Calculations on Pb3Hf3N8 in #44 with r2SCAN (remark: doubtful: the gap is so narrow that the bands may be inverted) yield a mh* (harmonic average over directions) of 0.475 m_e.

Calculations on In2GaP2As in #156 with PBEsol yield an a-axis length of 4.101 Å, a lattice constant c of 10.11 Å, a calculated density of 4.922 g/cc, a mean nearest-neighbor separation of 2.491 Å, a smallest first-neighbour distance of arsenic of 2.445 Å and a d_max from As to its first coordination shell of 2.571 Å.

With PET-OMAD-S (machine-learned potential), we obtain for Nb2TiRe in #10 (under biaxial strain of +2.4% in the (001) plane) an energy relative to the unstrained structure of 14.37 meV/atom and a mean biaxial stress (tension positive) of 5.890 GPa.

In experiments on unstrained SrPSe3 (P21/c), the volume is 26.68 Å³/atom (diffraction). Calculations on SrPSe3 in #14 (under biaxial strain of +1.5% in the (001) plane) with PBE yield a volume of 28.2 Å³/atom.

Calculations on CoCu in #187 with PBE yield an average DOS within approximately ±0.4 eV of the Fermi level of 0.700 states/eV per atom, a DOS spin polarization near EF of -50.40 %, a largest atomic spin magnetic moment of 1.627 μ_B and a configurational energy (P63/mmc ordering taken as zero) of -81.12 meV/atom.

Calculations on Sr2InCrO5 in #46 with PBE+U yield a volume of 14.6 Å³/atom.

Calculations on PbIn2ZrO6 in #155 (at 1.5 GPa) with r2SCAN yield a volume of 13.4 Å³/atom.

Calculations on TaSSe in P21/m with LDA (remark: doubtful: it includes the strain energy of another functional's geometry) yield a configurational energy (R3m ordering taken as zero) of -3.082 meV/atom.

With PBE, we obtain for TaRu3O8 in Cmmm an average DOS within approximately ±0.4 eV of the Fermi level of 0.594 states/eV per atom.

With PBE, we obtain for AlBN2 in #156 (at 16 GPa) a mh* (harmonic average over directions) of 0.880 m_e.

With PBE+D3, we obtain for ordered In0.125Ga0.875Se0.5S0.5 in #8 (+1% axial strain in the [010] direction) a theoretical minimum direct band gap of 0.850 eV.

With PBE0@PBE, we obtain for Cs2InBiBrCl5 in #107 (-1.5% axial strain in the [001] direction) a theoretical minimum direct band gap of 2.454 eV.

With MACE-MPA-0 (machine-learned potential), we obtain for a sheet of NbCoTe2 (-1% biaxial strain in its plane) (remark: without LO-TO splitting) an ω_max(Γ) of 252 cm-1.

With PBEsol, we obtain for WSe3 in Pm-3m a volume of 29.2 Å³/atom.

With PBEsol, we obtain for Sr2ZrHfO6 in Amm2 an a-axis length of 8.222 Å, a b-axis length of 5.810 Å, a lattice constant c of 5.848 Å, a calculated density of 6.431 g/cc, a mean nearest-neighbor separation of 2.158 Å and a closest interatomic contact involving zirconium of 2.027 Å.

Calculations on BaHfNCl in #160 with PET-MAD-S 1.6 (machine-learned potential) (remark: without LO-TO splitting) yield an ω_max(Γ) of 488 cm-1.

With PBE+D3(BJ), we obtain for ordered SnS1.5Se0.5 in #6 (under biaxial strain of +3% in the (100) plane) a mh* (harmonic average over directions) of 0.488 m_e, an energy relative to the unstrained structure of 16.17 meV/atom and a mean biaxial stress (tension positive) of 3.617 GPa.

With MACE-MPA-0 (machine-learned potential), we obtain for K3Cd2Cl7 in #139 (under biaxial strain of -0.75% in the (100) plane) a volume of 30.2 Å³/atom.

As measured, unstrained LaAlO3 (perovskite, R-3c) has a band gap of 5.6 eV. With HSE06, we obtain for lanthanum aluminate (LaAlO3) in #156 (in the LaScO3 lattice) a theoretical minimum direct band gap of 3.363 eV.

Measurements on unstrained Ti0.5Hf0.5O2 (Pbcn) find a density of 7.21 g/cm³. With PBEsol, we obtain for ordered Ti0.5Hf0.5O2 in #65 (under biaxial strain of +0.8% in the (001) plane) an a-axis length of 6.675 Å, a b-axis length of 6.730 Å, a lattice constant c of 3.077 Å, a calculated density of 6.977 g/cc, a mean nearest-neighbor separation of 1.990 Å and a smallest first-neighbour distance of oxygen of 1.969 Å.

Calculations on Li2Pt5Zn5 in #35 (under biaxial strain of -1.5% in the (001) plane) with PBE yield an average DOS within approximately ±0.4 eV of the Fermi level of 0.339 states/eV per atom.

Measurements on WSSe (P3m1) find an optical gap of 1.84 eV (film, 1 layer, photoluminescence band centre). Calculations on WSSe in P3m1 with PBE0@PBE yield a theoretical energy gap of 1.89 eV.

Calculations on Y2Sc5InN8 in C222 with LDA yield a mh* (harmonic average over directions) of 0.355 m_e.

With PBE, we obtain for KLaSn2O6 in #38 an E_form of -2.11 eV/atom.